Calculated properties

formula & symmetry & system & theory & remark & result & measured \\
\hline
Cd$_{2}$SSe$_{2}$Zn & Cm, monoclinic & - & DFT-PBE & - & volume 26 Å³/atom & - \\
Ag$_{2}$Mn$_{3}$NbO$_{8}$ & C2/m, monoclinic & - & PBE+U & - & lattice constant a 10.37 Å; lattice constant b 6.590 Å; lattice constant c 6.436 Å; β of the conventional cell 124.9 ° & - \\
ZrMoO5 & I4mm & - & SevenNet-l3i5 (machine-learned potential) & - & volume 20 Å³/atom & - \\
C$_{2}$GeSi & P6$_{3}$mc, hexagonal & - & DFT-PBE & - & density 4.571 g/cm³; mean distance to the nearest neighbour 1.915 Å; lattice constant a 3.173 Å; lattice constant c 10.39 Å; mean distance from the Ge site to its 4 nearest neighbours 1.974 Å & - \\
Ge$_{6}$Si$_{3}$Sn & Cm, monoclinic & - & MACE-MPA-0 (machine-learned potential) & - & bulk modulus 71 GPa & - \\
BrHgPSr & Pmm2, orthorhombic & uniaxial [010] strain of +2% & PBE+D3(BJ) & doubtful & mean electronic relative permittivity 7.616; long-wavelength refractive index (mean over directions) 2.760 & - \\
MoN$_{2}$W & P3m1, trigonal & -0.5% isotropic strain within the (10$\bar{1}$0) plane & DFT-PBEsol & - & calculated band gap 0.0 eV & - \\
CsRbSc$_{2}$Se$_{4}$ & C2/m, monoclinic & uniaxial [001] strain of -1.5% & DFT-PBE & - & volume 29 Å³/atom & - \\
GeMg$_{4}$N$_{8}$Si$_{2}$Sn & P1, triclinic & - & DFT-PBE & - & hole mass (harmonic mean over directions) 1.818 m_e & - \\
AlBe$_{2}$GaIr$_{4}$ & R$\bar{3}$m, rhombohedral & under biaxial strain of +1.6% in the (0001) plane, other dimensions fixed & DFT (LDA) & - & calculated band gap 0.0 eV & - \\
rock-salt CrN & Fm-3m & - & DFT-PBE & not the ground state; doubtful & volume 9 Å³/atom & volume = 8.92 Å³/atom (diffraction) \\
CuKN$_{2}$V & P$\bar{4}$m2, tetragonal & uniaxial [110] strain of +2% & WC & - & net magnetic moment 0.2 μB/atom & - \\
15R-SiC & R3m & +1.5% biaxial strain in the (0001) plane & GFN1-xTB (tight binding) & - & hole mass (harmonic mean over directions) 0.878 m_e; energy relative to the unstrained cell 7.546 meV/atom; mean in-plane stress, positive in tension 6.986 GPa & unstrained SiC (alpha, wurtzite, P63mc): hole mass = 1 m_e (300 K) \\
Mo4GaSe8 & F-43m & -1.2% biaxial strain in the (110) plane & MACE-MPA-0 (machine-learned potential) & - & volume 21 Å³/atom & unstrained Mo4GaSe8 (F-43m): volume = 20.28 Å³/atom (300 K, diffraction) \\
CdMgO$_{4}$Zn$_{2}$ & Pm, monoclinic & - & SevenNet-l3i5 (machine-learned potential) & - & lowest optical phonon at the zone centre (negative if imaginary) 72.67 cm⁻¹ & - \\
Hf$_{3}$O$_{8}$Ti & Immm, orthorhombic & +0.75% isotropic strain within the (001) plane & DFT-PBEsol & - & volume 12 Å³/atom & - \\
FeMnNi$_{6}$ & Cmmm, orthorhombic & -1.5% isotropic strain within the (001) plane & DFT-PBEsol & - & density of states within about 0.4 eV of the Fermi level 0.847 states/eV per atom; spin polarisation near the Fermi level -16.66 %; largest spin moment on one atom 3.073 μB; energy relative to the unstrained cell 4.549 meV/atom; mean in-plane stress, positive in tension -4.678 GPa & - \\
cubic perovskite F$_{3}$KMg & Pm$\bar{3}$m, cubic & +2.4% isotropic strain within the (001) plane & GW (G₀W₀@PBE) & - & calculated band gap 10.8 eV & - \\
OZn & R$\bar{3}$m, rhombohedral & fixed NiO cell & DFT-PBEsol & - & bulk modulus 301 GPa & unstrained OZn (wurtzite, P63mc): bulk modulus = 142.6 GPa \\
Pt$_{5}$Rh$_{3}$ & I4/mmm, tetragonal & +1% isotropic strain within the (001) plane & DFT-PBEsol & - & lattice constant a 5.527 Å; lattice constant c 7.634 Å; density 18.29 g/cm³; mean distance to the nearest neighbour 2.731 Å; shortest distance from Pt to its first shell of neighbours 2.731 Å; longest distance from Pt to its first shell of neighbours 2.763 Å & - \\
Zn3CdF8 & Pm-3m & - & DFT-PBE & - & static dielectric constant 17 & - \\
Hf3CN2 & Immm & on the lattice of Ti3CN2 & DFT-PBE & - & density of states within about 0.2 eV of the Fermi level 0.218 states/eV per atom & - \\
IrNi$_{6}$PtSi$_{8}$ & Pm, monoclinic & - & DFT-r2SCAN & doubtful: it includes the strain energy of another functional's geometry & formation energy -0.5 eV/atom & - \\
CSi$_{7}$ & P$\bar{4}$3m, cubic & +1.6% isotropic strain within the (111) plane & PET-OMat-S (machine-learned potential) & - & volume 18 Å³/atom & - \\